compound, space group, case, experiment, functional, remark, result
Fr2Na6Te3Se, #42, -, -, r2SCAN, -, static dielectric constant 8
Zn2PBr, I-42d, -1% uniaxial strain along [001], -, HSE06, -, computed smallest direct gap 2.898 eV
Ti3TaGa2N2, P3m1, -, -, r2SCAN, -, lowest optical phonon at the zone centre (negative if imaginary) 83.20 cm⁻¹
corundum V2O3, -, +2% (11-20) biaxial strain, "unstrained V2O3 (phase not stated): band gap 0.6 eV (approximate, insulating phase below about 150 K)", HSE06, doubtful: it relaxed to a cell whose proportions differ from the given one's by over 8%, computed band gap 1.2 eV
K2Te5, C2/m, -, -, r2SCAN, -, formation energy -0.6 eV/atom
SrSiO3, #221, uniaxially strained by -1.6% along [110], -, RS-DDH, -, computed smallest direct gap 6.179 eV
La2Ni8SiGe, #71, -, -, PBEsol, -, lowest optical phonon at the zone centre (negative if imaginary) 73.28 cm⁻¹
Hf3Ge3N8, #166, +3% (11-20) biaxial strain, -, r2SCAN, without LO-TO splitting, highest zone-center phonon 829 cm-1
Y2Ru2Zn, #71, shear strain of +3.6% between the [010] and [100] directions, -, r2SCAN, -, mean distance to the nearest neighbour 2.674 Å; shortest distance from Zn to its first shell of neighbours 2.612 Å; longest distance from Zn to its first shell of neighbours 2.660 Å
MgYPd4, #216, -, -, HSE06, without LO-TO splitting, highest zone-center phonon 289 cm-1
PbGeSn2S3Se, #6, -, -, LDA, -, volume 23 Å³/atom
Cu2SnGaP4, #82, cell parameters taken from Cu2SnSiP4, -, PBEsol+DMFT, -, largest lasting moment of a d shell in the paramagnet 0.012 μB; largest instantaneous moment of a d shell 0.485 μB; mass enhancement of the quasiparticles 1.005
CaV2O6, #12, -, -, HSE06, -, computed smallest direct gap 4.537 eV
KBrI2, #194, -, -, r2SCAN, -, static dielectric constant 8
SrZn4Pd, #187, -, -, r2SCAN+SOC, -, volume 18 Å³/atom
V2Sn, I4/mmm, -, -, r2SCAN, without LO-TO splitting, highest zone-center phonon 266 cm-1
Ti6Mn3Al2Tl, #65, -, -, PET-OMat-S (machine-learned potential), -, bulk modulus 131 GPa
IBrCl2, P-1, -, -, HSE06+D3, -, lattice constant a 5.617 Å; lattice constant b 6.031 Å; lattice constant c 8.822 Å; density 3.264 g/cm³; mean distance to the nearest neighbour 2.476 Å; shortest distance from Br to its first shell of neighbours 2.497 Å
cubic CsK2Sb, -, -2% (001) biaxial strain, -, PET-OMat-S+D3(BJ) (machine-learned potential), -, "energy relative to the unstrained cell 2.364 meV/atom; mean in-plane stress, positive in tension -0.477 GPa"
Cd2Cu, #123, -, -, PBEsol, without LO-TO splitting, highest zone-center phonon 168 cm-1
Na2LaScSeS3, #6, -, -, r2SCAN, without LO-TO splitting, highest zone-center phonon 280 cm-1
Cu2HgSnS4, I-42m, -, -, MACE-MPA-0 (machine-learned potential), without LO-TO splitting, highest zone-center phonon 316 cm-1
BaAgGe, #129, -, -, SOGGA, -, formation energy -0.4 eV/atom
Na6OPo2, P-3m1, -, -, PET-MAD-S 1.6 (machine-learned potential), -, elastic constant C44 15.61 GPa; Poisson's ratio (Hill average) 0.239; longitudinal speed of sound in a polycrystal 3.127 km/s; transverse speed of sound in a polycrystal 1.831 km/s; elastic Debye temperature 207.8 K
Ga6Se5S, #156, -, -, HSE06+D3(BJ), -, bulk modulus 38 GPa
BaMgGe, Pnma, -, -, WC, doubtful: it includes the strain energy of another functional's geometry, formation energy -0.6 eV/atom
GaAl2P3, #20, -, -, DD-r2SCANH+SOC, -, computed smallest direct gap 2.495 eV
Ti2CoAl, F-43m, -, -, PBEsol, -, magnetic moment 0.5 μB/atom
PbGe2S6, #43, -, -, PBEsol, -, lowest optical phonon at the zone centre (negative if imaginary) -41.14 cm⁻¹
Al3AsSb2, Imm2, -, -, PBEsol, doubtful, mean electronic relative permittivity 11.44; mean lattice thermal conductivity at 300 K 30.54 W/(m K); mean lattice thermal conductivity at 300 K with a single isotope of each element 31.03 W/(m K); long-wavelength refractive index (mean over directions) 3.383
Ti4C2PS, P-6m2, -, -, LDA, doubtful: it includes the strain energy of another functional's geometry, formation energy -1.3 eV/atom
AgGaO2, #122, uniaxially strained by +1.2% along [110], "unstrained AgGaO2 (Pna21): volume 13.59 Å³/atom (293 K, diffraction)", SevenNet-0 (machine-learned potential), -, volume 14 Å³/atom